{"compound": "MnVAs2Br2", "space_group": "Pm, monoclinic", "method": "DFT-PBEsol", "remark": "doubtful", "D(E) averaged from about 0.2 eV below to about 0.2 eV above EF [states/eV per atom]": 0.425, "spin polarisation in the vicinity of the Fermi level [%]": 6.89}
{"compound": "TiF3", "system": "nanosheet, biaxially strained in plane by +1%", "method": "DFT-PBEsol", "D(E) averaged from about 0.2 eV below to about 0.2 eV above EF [states/eV per atom]": 1.011, "spin polarisation in the vicinity of the Fermi level [%]": 100, "largest single-site spin moment (m_max) [μB]": 0.823}
{"compound": "ordered In0.75Ga0.25Se", "space_group": "Cm, monoclinic", "system": "[010] axis strained uniaxially by +3.6%", "method": "PBE+D3(BJ)", "longest Se–neighbour distance in the first coordination sphere [Å]": 2.678, "average transverse strain [%]": -1.044}
{"compound": "Pb3Hf2SnO9", "space_group": "P3m1", "method": "MACE-MPA-0 (machine-learned potential)", "elastic constant C44 [GPa]": 54.24, "isotropic Poisson ratio (VRH)": 0.287, "longitudinal sound velocity vl (polycrystalline) [km s⁻¹]": 4.789, "shear sound speed (polycrystalline) [km s⁻¹]": 2.618, "Debye temperature ΘD from the average sound velocity [K]": 356.1}
{"compound": "HfTiTa2Nb2C6", "space_group": "P3m1, trigonal", "system": "[0001] axis strained uniaxially by +2.4%", "method": "PET-OMat-S (machine-learned potential)", "cell volume per atom [Å³/atom]": 11.5}
{"compound": "Ta2WCN2", "space_group": "P-6m2, hexagonal", "method": "DFT (r2SCAN)", "formation energy [eV atom⁻¹]": -0.75}
{"compound": "ordered Hf0.5Ti0.5Se2", "system": "nanosheet", "method": "DFT (LDA)", "theoretical band gap [eV]": 0.00}
{"compound": "CdZnSeTe", "space_group": "P3m1, trigonal", "system": "ε_biax = +0.75% in the (11-20) plane", "method": "DFT (LDA)", "direction-averaged hole mass mh (harmonic mean) [m₀]": 0.181, "ΔE vs. the undeformed cell [meV/atom]": 0.837, "avg. in-plane stress (+ = tension) [GPa]": 0.641}
{"compound": "antiperovskite Sc3BIn", "space_group": "Pm-3m", "method": "DFT (r2SCAN)", "D(E) averaged from about 0.2 eV below to about 0.2 eV above EF [states/eV per atom]": 0.789, "arithmetic mean of the Voigt and Reuss shear moduli [GPa]": 60.28, "Hill Young's modulus EH [GPa]": 145.5, "elastic constant C11 [GPa]": 174.2, "elastic constant C12 [GPa]": 36.89, "elastic constant C44 [GPa]": 55.26}
{"compound": "KLaRu2O6", "space_group": "P4/mmm, tetragonal", "system": "ε_biax = -2% in the (100) plane", "method": "SevenNet-l3i5 (machine-learned potential)", "ΔE vs. the undeformed cell [meV/atom]": 9.868, "avg. in-plane stress (+ = tension) [GPa]": -6.237}
{"compound": "coloradoite (HgTe)", "method": "DFT-PBEsol", "remark": "without LO-TO splitting", "ω_max(Γ) [1/cm]": 110, "measured": "HgTe (zinc blende, F-43m): highest zone-centre phonon 116 cm⁻¹ (film, 1.5 K, resonant Raman scattering)"}
{"compound": "β-Ge3N4", "space_group": "P6_3/m, hexagonal", "system": "(0001) plane strained biaxially by +2.4%, remaining dimensions unchanged", "method": "DFT-PBE", "theoretical minimum direct energy gap [eV]": 1.103}